DFT results

When Al substituting for B (site 1 of 2) in Ta2CrB6 in P6/mmm (1 in 24) is calculated with r²SCAN, the density of states within about 0.4 eV of the Fermi energy is 0.248 states/eV per atom, the spin polarisation near the Fermi level is 1.53 %, the total magnetization of the cell is 9.692 μB and the largest atomic spin magnetic moment is 2.514 μB.
When a two-dimensional (2D) nanosheet of TiZr2Te6 is calculated with HSE03, the electron work function is 4.95 eV.
When α-Pt2Si is calculated with PBEsol, the density of states within about 0.4 eV of the Fermi energy is 0.268 states/eV per atom.
We ran PBEsol on Ni substituting for Rh in Mg4IrRhSn2 in P-6m2 (1 in 4) (remark: doubtful) and found that its substitution energy is 0.59 eV.
We ran r²SCAN on Hg8CdMgS8Se2 in C2 and found that its crystal density is 6.790 g/cm³, its mean nearest-neighbour (NN) spacing is 2.551 Å, its unit-cell parameter a is 5.963 Å, its unit-cell edge length b is 29.66 Å, its lattice parameter c is 5.962 Å and its conventional unit cell angle β is 90.01 deg.
When SnCoRh2 in I4/mmm is calculated with PBEsol, the total magnetic moment per atom is 0.55 μB/atom. When SnCoRh2 (I4/mmm) is measured, the saturation moment per atom is 0.61 μB.
We ran r²SCAN on a neutral Zr-on-Nb antisite in Zr4TiNbN6 in P3m1 (48-atom cell, from the pure elements) and found that its E_f is -1.75 eV.
When a neutral vacant C site in NbTi5CN5 in P3m1 (48-atom cell, from the pure elements) is calculated with HSE06 (remark: doubtful: it includes the strain energy of another functional's geometry), the E_f is 1.29 eV.
When a neutral Cu vacancy in Au2CuSn3 in P312 (36-atom cell) is calculated with SCAN+rVV10, the density of states within about 0.4 eV of the Fermi energy is 0.368 states/eV per atom.
When the neutral In self-interstitial in InMo3S3 in P63/m (28-atom cell) is calculated with PBEsol, the theoretical energy gap between occupied and unoccupied states is 0.000 eV.
We ran PBEsol on Co4P4Te3Se in Pc (remark: doubtful: the gap is so narrow that the bands may be inverted) and found that its effective mass of electrons is 1.45 m₀.
When B at the Zn position in zinc blende ZnSe in F-43m (1 in 16) is calculated with PET-OMat-S+D3(BJ) (machine-learned potential), the substitution energy is 2.69 eV.
We ran HSE06 on La5PSe4 in I4/mmm and found that its theoretical band gap is 0.00 eV.
When InCuAg2S4 in I-4 is calculated with HSE06, the density of states within about 0.4 eV of the Fermi energy is 0.544 states/eV per atom.
We ran PBEsol on Sr at the Ca position (6-fold site) in Ir3Ca5O12 in P-62m (1 in 10) and found that its substitution energy is 0.30 eV.
When the (100) surface plane of Zn2AuMg in I4/mmm (8.1 Å film) is calculated with vdW-DF2, the electron work function is 3.71 eV.